Calculated properties

Calculations on Cs5Co2O7 (Cmcm) with r2SCAN+U yield a density of 4.54 g/cm³ and an energy above competing phases of 77 meV/atom.
With HSE, we obtain for Li5HF6 (P1) a formation energy of -2.79 eV per atom.
With GGA-PBE, we obtain for CeMg2Si2 (P4/mmm) a largest atomic moment of 0.73 μB, a magnetisation of 0.00 T, a size of the spin polarisation at Fermi level of 0.0 % and a lead of parallel spins over the best other order of -17 meV per magnetic atom.
With r2SCAN+rVV10, we obtain for RbGeBr3 (rubidium germanium bromide) (P2_12_12_1) a formation energy of -1.19 eV per atom.
Calculations on Pd2SeS2Cl (C2/m) with r2SCAN+rVV10 yield a formation energy of -0.41 eV per atom.
Calculations on Zr2Ta7S (P4/nmm) (spin polarization neglected) with GGA-PBE yield a density of 13.04 g/cm³, a cohesive energy of 7.51 eV/atom and a states at Fermi level of 1.20 per eV per atom.
Calculations on KFe2As2 (I4/mmm) with r²SCAN yield a density of 4.62 g/cm³, an energy above competing phases of -80 meV/atom and a cohesive energy of 3.58 eV/atom.
With r²SCAN, we obtain for BaRhSn (P6_3/mmc) a volume of 29.8 Å³ per atom.
With HSE, we obtain for LuO (Fm-3m) a magnetic moment of 0.00 μB per atom.
With r2SCAN+rVV10, we obtain for HBO2 (metaboric acid) (P4_1) a theoretical least direct gap of 7.29 eV.
Calculations on KZnAs (P-6m2) with an optimally tuned hybrid with spin-orbit coupling yield a theoretical band gap of 1.23 eV.
Calculations on NaAg4F5 (R-3m) with HSE yield a theoretical band gap of 1.91 eV.
Measurements on GdCl3 (P63/m) find a saturation moment per atom of 1.75 μB. Calculations on GdCl3 (gadolinium chloride) (Cmcm) with r²SCAN yield a magnetic moment of 1.75 μB per atom.
In the lab, GdFe2 (Fd-3m) shows a saturation moment per atom of 1.309 μB (polycrystal, 5 K, SQUID magnetometry). Calculations on C15 GdFe2 with r²SCAN yield a magnetic moment of 1.12 μB per atom.
Calculations on Tl2HgSnTe4 (I-42m) with HSE yield a theoretical least direct gap of 1.05 eV and a density of 7.58 g/cm³.
With r²SCAN, we obtain for Lu6NiPdSn (Immm) a volume of 24.0 Å³ per atom.
Calculations on SrCa3MnO5 (P2_1/m) with r2SCAN+U yield a volume of 13.8 Å³ per atom.
With GGA-PBE, we obtain for AuIrF7 (C2/c) a density of 4.31 g/cm³, an energy above competing phases of 33 meV/atom, a cohesive energy of 3.34 eV/atom and a states at Fermi level of 0.62 per eV per atom.
Calculations on LiLa2FeO6 (R-3) with r²SCAN yield a density of 6.46 g/cm³, an energy above competing phases of -73 meV/atom and a cohesive energy of 5.89 eV/atom.
With r²SCAN, we obtain for YInSe2Br2 (Pmm2) an electronic permittivity by r2SCAN of 5.62.
Calculations on NiVO4 (Cmcm) with PBE+U yield a formation energy of -1.69 eV per atom.
With r2SCAN+rVV10, we obtain for SiP2 (silicon diphosphide) (P-42m) a density of 2.74 g/cm³, an energy above competing phases of 135 meV/atom, a cohesive energy of 4.01 eV/atom and a states at Fermi level of 0.22 per eV per atom.
Calculations on B4O5F2 (Pna2_1) with r²SCAN yield a formation energy of -2.62 eV per atom.
Experimentally, As2O3 (claudetite, P21/c) has a size of the birefringence of 0.14 (greatest minus least index). Experimentally, As2O3 (phase not stated) has a refractive index of 1.755 (at 589 nm, 3-coordinate polymorph). Calculations on As2O3 (arsenic(III) oxide) (Fdd2) (gap: HSE06, wavelength: 589, thickness: 500) with r2SCAN+D4 with independent particles and HSE06's gap, at long wavelengths yield a long-wave refractive index by independent particles of 1.82 and a long-wave birefringence by independent particles of 0.106.
Calculations on Cs4SrBi2 (P42/mcm) with r2SCAN+rVV10 yield a formation energy of -0.69 eV per atom.
Calculations on NiPa2O6 (P4_2/mnm) with a Pourbaix diagram (r2SCAN+U, with tabulated energies of ions and oxides) yield a largest share of its atoms other than O and H that dissolve or leave as gas at pH 0 from 1.23 to 1.8 V of 100 %, a volume of the solids with oxygen that it turns into where it is least stable at pH 0 from 1.23 to 1.8 V, over its own of 0.0 and a largest driving force to decompose in water at pH 0 from 1.23 to 1.8 V of 0.21 eV per atom.
Calculations on CsNaZrS3 (Cmcm) with HSE yield a theoretical band gap of 2.72 eV.
Calculations on Ba3In2P4 (Pnnm) with DD-RSH-CAM with spin-orbit coupling yield a theoretical band gap of 1.23 eV.
With HSE, we obtain for Sr2PdH4 (Cmc2_1) a theoretical least direct gap of 2.23 eV.
Calculations on BaLu3O4N (Cmc2_1) with GGA-PBE yield a theoretical band gap of 2.03 eV.
With r2SCAN+U, we obtain for Cs7Mn2F11 (I4/mmm) a largest atomic moment of 4.24 μB, a magnetisation of 0.00 T and a lead of parallel spins over the best other order of -18 meV per magnetic atom.
With r²SCAN, we obtain for Ca2Au6Zn11 (R-3m) a magnetic moment of 0.00 μB per atom.